Simulation summary

compound  space group  system  functional  remark  result  experiment
ordered PtNiGe$_{0.5}$Si$_{1.5}$  Pm  uniaxially strained by +1% along [010]  PBEsol  -  V/N 13.7 Å^3/atom  -
Li$_{2}$NaF$_{3}$  I4/mmm  -  PBE  -  lowest Γ-point phonon frequency excluding acoustic modes (imaginary reported as negative) -88.07 cm-1  -
orthorhombic MgSiN2  Pna21  -  LDA  -  average electron effective mass 0.38 m0  -
Sc2MnFeSi2  P-4m2  -  SevenNet-l3i5 (machine-learned potential)  without LO-TO splitting  highest-frequency Γ mode without LO–TO splitting 357 cm-1  -
PbSiO$_{3}$ (lead(II) metasilicate)  Pm$\bar{3}$m  +0.8% equibiaxial strain in (111)  GLLB-SC  -  calculated VBM–CBM gap 3.04 eV  -
L21 SnCoCu$_{2}$  -  at p = 2 GPa  r2SCAN  doubtful: the run may have ended in a false, metastable or unconverged electronic or spin state  V/N 13.5 Å^3/atom  -
ordered Hf$_{0.5}$Zr$_{0.5}$GeO$_{4}$  I$\bar{4}$  -0.8% equibiaxial strain in (001)  PBE  -  E$_{strained}$ − E$_{unstrained}$ 1.950 meV per atom; direction-averaged in-plane stress σ$_{ip}$ (positive for tension) -3.586 GPa  -
TiWCo6  P-6m2  -  PET-OMat-S (machine-learned potential)  -  formation energy -0.19 eV atom⁻¹  -
In$_{4}$YN$_{5}$  C2/m  -  r2SCAN  -  mass per unit volume 7.877 g/cm³; mean NN distance 2.302 Å; cell length a 11.00 Å; b 3.349 Å; cell parameter along the c axis 8.123 Å; conventional-cell β 119.4 deg  -
Pd$_{7}$Se$_{2}$  P2$_{1}$/c  -3.6% equibiaxial strain in (010)  PBEsol  -  cell length a 5.331 Å; b 5.629 Å; cell parameter along the c axis 9.018 Å; mass per unit volume 11.10 g/cm³; mean NN distance 2.462 Å; smallest first-neighbour distance of selenium 2.441 Å  Pd7Se2 (P21/c): a = 5.495, b = 5.37, c = 9.441 Å (diffraction, on the paper's own axes)
ZrSb$_{2}$ (zirconium diantimonide)  Fddd  -  PBEsol  -  electronic density of states near the Fermi level (within about 0.2 eV) 0.645 states/eV per atom  -
wurtzite Si$_{0.5}$Ge$_{0.5}$  P6$_{3}$mc  -  PBEsol  -  bulk modulus B$_{0}$ 82 GPa  -
Ru4GeSi3  R3  -  SevenNet-0 (machine-learned potential)  -  lowest Γ-point phonon frequency excluding acoustic modes (imaginary reported as negative) 75.54 cm-1  -
La3Mn5HfO14  P321  -  PBE+U  -  cell length a 8.327 Å; cell parameter along the c axis 5.409 Å  -
LaRu4P12  Im-3  -  PW91  doubtful  electronic density of states near the Fermi level (within about 0.4 eV) 0.178 states/eV per atom  -
CoCdCl$_{4}$  C2/m  +2.4% equibiaxial strain in (100), other strain components zero  rev-vdW-DF2  -  net spin moment 0.50 μB/atom  -
ordered NbS$_{1.5}$Te$_{0.5}$  P3m1  -  r2SCAN+rVV10  -  V/N 21.3 Å^3/atom  -
wurtzite InSb  P63mc  +1% biaxial strain in the (11-20) plane, other dimensions held  MACE-MPA-0 (machine-learned potential)  -  lowest Γ-point phonon frequency excluding acoustic modes (imaginary reported as negative) 36.96 cm-1  -
Cd2SeS  Pmn21  +0.5% biaxial strain in the (001) plane  revPBE  -  calculated smallest valence-to-conduction band gap at the same k-point 0.833 eV  -
GaAuSe$_{2}$  P3m1  at p = 2 GPa  PET-OMat-S (machine-learned potential)  -  V/N 25.5 Å^3/atom  -
ordered GaP$_{0.5}$As$_{0.5}$  Pmn2$_{1}$  -  PET-OMat-S+D3(BJ) (machine-learned potential)  -  bulk modulus B$_{0}$ 74 GPa  -
Cd$_{2}$Pt$_{2}$RuCr  R3m  -  PBE  doubtful  V/N 19.9 Å^3/atom  -
perovskite-type Rh$_{3}$GdB  -  uniaxially strained by -1.2% along [001]  LDA  -  electronic density of states near the Fermi level (within about 0.2 eV) 0.684 states/eV per atom; spin polarization ratio near the Fermi energy -0.04 %; largest atomic spin magnetic moment 6.909 μB  -
zinc-blende tungsten mononitride  -  -  PW91  doubtful: it includes the strain energy of another functional's geometry  ΔE relative to the WZ phase 268.6 meV per atom  -
HgSrBaAs$_{2}$  P3m1  uniaxially strained by +3% along [1$\bar{1}$00]  PBEsol  doubtful  electronic density of states near the Fermi level (within about 0.2 eV) 0.117 states/eV per atom  -
ScCdInO4  R3m  -  SevenNet-0 (machine-learned potential)  -  lowest Γ-point phonon frequency excluding acoustic modes (imaginary reported as negative) 55.68 cm-1  -
ordered Ga$_{0.5}$Al$_{1.5}$O$_{3}$  Cm  +1% equibiaxial strain in (100)  PBE  -  average electron effective mass 0.34 m0  -
Ti$_{3}$Ba$_{4}$O$_{10}$  Cmce  uniaxially strained by -1.2% along [010]  MACE-MPA-0 (machine-learned potential)  -  E$_{strained}$ − E$_{unstrained}$ 1.183 meV per atom; uniaxial stress (tension positive) -2.218 GPa  -
LaScO$_{3}$ (lanthanum scandium oxide)  P3m1  in the LaLuO$_{3}$ lattice  PBEsol  -  average electron effective mass 1.73 m0  -
2H-gallium(III) antimonide  -  -1% equibiaxial strain in (0001)  r2SCAN  -  lowest Γ-point phonon frequency excluding acoustic modes (imaginary reported as negative) 42.38 cm-1  -
W  Im-3m  -  PBE  -  V/N 16.2 Å^3/atom  volume = 15.85 Å³/atom (298 K, diffraction)
Ga$_{3}$MnMg$_{2}$  Cmcm  -  PBE  -  largest atomic spin magnetic moment 2.310 μB  -